Computed values

CsRbMg2Cl6 [P-6m2] by GGA-PBE => mean electron mass 0.39 m_e
MgSiO3 [C2/m] by mBJ => mean electron mass 0.44 m_e
Ni2SeS (11-20) surface [P-6m2], 5.4-Å-thick slab by GGA-PBE => work function 5.01 eV
GeSi4C4Sn [Cm], point defect v_Si[0] (site 3 of 4), 30-site supercell by GFN1-xTB (tight binding) => density of states within about 0.4 eV of the Fermi level 0.071 states/eV per atom
Bi4Se3SI4 [Pm] by GLLB-SC => mean electron mass 0.39 m_e
VFe2Co [P4/mmm], (110) surface, 4.0 Å film by GGA-PBEsol (remark: doubtful) => surface energy 2.61 J/m2
molybdite (MoO3) by rev-vdW-DF2 => lattice constant a 14.14 Å, lattice constant b 3.703 Å, lattice constant c 3.902 Å, density 4.680 g/cm³, mean distance to the nearest neighbour 1.770 Å, mean spacing of the layers 7.069 Å; vs measured: a = 13.86, b = 3.697, c = 3.962 Å (diffraction, on the paper's own axes), density = 4.696 g/cm³ (299 K)
PdSe (11-20) surface [P63/mmc], 3.8-Å-thick slab by GGA-PBEsol => work function 4.67 eV
HfTiN2 [Pmmn], point defect Ge_Ti, 1 of 8 replaced by r²SCAN => lattice constant a 3.131 Å, lattice constant b 4.415 Å, lattice constant c 6.227 Å, mean distance from the doped site to its 6 nearest neighbours 2.218 Å, change in volume per atom 1.252 %
InAl3P4 (11-20) surface [P3m1], 7.9-Å-thick slab by GGA-PBE => ionization energy 5.67 eV
vulcanite (CuTe), 2D slab, 2 layers thick by PBE+D3(BJ) => calculated band gap 0.00 eV
SrSnSe2 (11-20) surface [R-3m], 6.6-Å-thick slab by GGA-PBE => surface energy 0.59 J/m2